DFT results

[PET-MAD-S 1.6 (machine-learned potential)] CoB (space group Pnma), -1.6% biaxial strain in the (001) plane: mean atomic volume = 7 Å3/atom [observed: unstrained CoB (Pnma): volume = 7.86 Å³/atom (diffraction)]
[PET-MAD-S 1.6 (machine-learned potential)] AlGa₃N₂Sb₂ (space group Cm, No. 8): mean atomic volume = 18 Å3/atom
[GGA-PBEsol] GePtRuSi (space group P2₁, No. 4): mean atomic volume = 14 Å3/atom
[revTPSS] orthorhombic CrO₃Y, (100) plane strained biaxially by +1% (remark: not the ground state; doubtful): effective mass of electrons = 1.89 mₑ
[PET-MAD-S 1.6 (machine-learned potential)] WC-type MoP, (0001) plane strained biaxially by +3.6%: strain energy = 39.28 meV atom⁻¹, avg. in-plane stress (+ = tension) = 11.58 GPa
[GGA-PBEsol] LaO₃Sc (space group P3m1, No. 156): theoretical band-gap energy = 3.5 eV [observed: LaO3Sc (Pnma): band gap = 6.0 eV (onset of optical conductivity)]
[rSCAN] Cd₃Cu₂P₁₀ (space group R3m, No. 160): effective mass of electrons = 0.24 mₑ
[GGA-PBEsol] 6H-CdI2 (space group P3m1): theoretical band-gap energy = 2.1 eV [observed: CdI2 (phase not stated): band gap = 3.1 eV (bulk)]
[GGA-PBE] Al₅Co₄Ni (space group P4/m, No. 83): unit cell dimension a = 6.418 angstrom, c = 2.862 angstrom, mass density = 6.048 g/cc, mean nearest-neighbor separation = 2.478 angstrom, minimum distance from Al to its nearest neighbors = 2.473 angstrom, longest center-to-vertex distance in the Al coordination polyhedron = 2.906 angstrom
[r²SCAN] AlInO₃ (space group R3c, No. 161), (0001) plane strained biaxially by +1.5%: effective mass of electrons = 0.29 mₑ
[GGA-PBEsol] GeIn (space group I4̄m2, No. 119): softest optical mode frequency at q = 0 (negative if unstable) = 22.97 1/cm
[GGA-PBEsol] anti-CdI2-type OTi₂, (0001) plane strained biaxially by -4.5%: density of states within about 0.2 eV of the Fermi energy = 0.406 states/eV per atom, Fermi velocity averaged over the Fermi surface = 3.559 10⁵ m/s